Task: estimate the revTPSS result for Ba3Sr3CuSb2 (P-62m).
Answer: calculated band gap 0.0 eV

Q: What does r2SCAN meta-GGA give for ZrYAs₂ (Fd-3m, No. 227)?
A: The net magnetization is 0.0 μB/atom.

Q: What does r2SCAN+rVV10 give for VSb₂I₂(0001) (R-3m, No. 166)?
A: The WF is 3.8 eV.

Task: estimate the HSE06 hybrid DFT result for Ga₂ZnSiN₄ (Pmn2₁, No. 31).
Answer: calculated band gap 4.1 eV

Task: estimate the r2SCAN meta-GGA result for FeAsSe(100) (P2₁/c, No. 14) (spin polarization neglected).
Answer: WF 5.0 eV

Task: estimate the r2SCAN meta-GGA result for NaSbTeO6 (P-31c).
Answer: compression modulus 67 GPa

Q: What does r2SCAN meta-GGA give for Fe3Pd (P4/nmm) (remark: the magnetic order is undecided)?
A: The net magnetization is 0.0 μB/atom.

Task: estimate the DFT (PBEsol) result for ReCoB4 (Pmma).
Answer: compression modulus 312 GPa

Q: What does r2SCAN+rVV10 give for MgCs₂Br₂Cl₂ (I4/mmm, No. 139)?
A: The modulus of rigidity is 8 GPa and the Young's modulus of elasticity is 20 GPa.

Task: estimate the r2SCAN meta-GGA result for Pt₃Fe₂₆ (R-3m, No. 166).
Answer: V/N 12 Å³/atom

Task: estimate the r2SCAN meta-GGA result for SnZr₄B₂N₂ (Pmmn, No. 59).
Answer: net magnetization 0.0 μB/atom

Task: estimate the derived from r2SCAN, and from the RPA on the lowest face (on RPBE's orbitals, with r2SCAN's relaxation) result for GaPd₂Ca₂ (Immm, No. 71).
Answer: Rice–Thomson ratio μb/γ (b = atomic spacing, γ = RPA surface energy) 9.4

Q: What does r2SCAN+rVV10 give for β-GaS (P63/mmc)?
A: The sliding energy barrier is 1.35 meV/Å².

Q: What does HSE06 hybrid DFT give for BeSi₄O₉ (Ccc2, No. 37)?
A: The calculated band gap is 7.6 eV.

Q: What does HSE06 hybrid DFT give for ZrCuCsS₃ (Cmcm, No. 63)?
A: The calculated band gap is 1.5 eV.
Experimentally, it has a band gap of 1.42 eV (diffuse reflectance).

Q: What does HSE06+D3 give for W₃SeS₅ (C2/m, No. 12)?
A: The calculated band gap is 1.2 eV.

Task: estimate the r2SCAN+rVV10 result for LaSCl (P2₁/c, No. 14).
Answer: net magnetization 0.0 μB/atom

Task: estimate the r2SCAN meta-GGA result for SrSO₄(001) (Cmcm, No. 63).
Answer: surface formation energy 0.4 J/m^2

Q: What does r2SCAN meta-GGA give for AlNi₅P(101) (P4/mmm, No. 123) (spin polarization neglected)?
A: The WF is 4.3 eV.

Task: estimate the r2SCAN+rVV10 result for AcI₃ (P-6, No. 174).
Answer: modulus of rigidity 8 GPa and Young's modulus of elasticity 20 GPa

Q: What does r2SCAN meta-GGA give for Al₃BC (P6₃cm, No. 185)?
A: The calculated density is 2.86 g/cm^3 and the energy of cohesion is 5.11 eV per atom.

Q: What does r2SCAN meta-GGA give for Mo₂ScN₃ (R32, No. 155)?
A: The calculated density is 7.50 g/cm^3, the energy above the convex hull of competing phases is 93 meV/atom, the energy of cohesion is 5.94 eV per atom and the density of states at the Fermi level is 0.05 per eV per atom.

Q: What does r2SCAN+U give for V₅HfO₁₄ (Pca2₁, No. 29)?
A: The net magnetization is 0.0 μB/atom.

Q: What does HSE06 hybrid DFT give for ZnSO4 (Cmcm)?
A: The V/N is 11 Å³/atom.
As measured, ZnSO4 (Pnma) has a volume of 11.55 Å³/atom (diffraction).

Q: What does r2SCAN+rVV10 give for K2VTe3O12 (R-3m)?
A: The electron density-of-states effective mass is 1.58 m_e, the m*_DOS,h is 10.64 m_e, the minimum interband spacing to the next-higher band over near-edge electron states is 0.39 eV, the minimum directional electron effective mass is 0.97 m_e, the largest principal value of the conduction-band effective mass tensor is 1.34 m_e and the splitting between the spin-up and spin-down conduction band minima is 0.13 eV.

Q: What does r2SCAN meta-GGA give for Hf₃C₂(103) (Fddd, No. 70)?
A: The WF is 3.5 eV.

Task: estimate the the study of a defect (r2SCAN, along one configuration coordinate) result for phosphorus incorporated on the sulfur sublattice in defect chalcopyrite Ga₂CdS₄ (I-4, No. 82).
Answer: width of the acceptor-related luminescence band at room temperature 0.42 eV and total Huang-Rhys (HR) factor of the defect centre 28.6

Q: What does r2SCAN meta-GGA give for Fe₂Mn₄V₅ (P4/mmm, No. 123)?
A: The maximum local moment m_max is 2.70 μB, the magnetisation μ0M is 0.34 T and the magnitude of the spin polarization at the Fermi level is 10 %.

Q: What does r2SCAN meta-GGA give for ordered Zr₃Ge₀.₅Si₀.₅ (P-4, No. 81)?
A: The net magnetization is 0.0 μB/atom.

Task: estimate the HSE06 hybrid DFT result for TiScO₃ (Pnma, No. 62).
Answer: calculated Eg^dir 2.16 eV

Task: estimate the r2SCAN meta-GGA result for Be₂Ta₃Si (Cmcm, No. 63).
Answer: heat of formation -0.5 eV per atom

Task: estimate the HSE06 hybrid DFT result for BeCu₄Si₂S₇ (Cc, No. 9).
Answer: calculated band gap 1.9 eV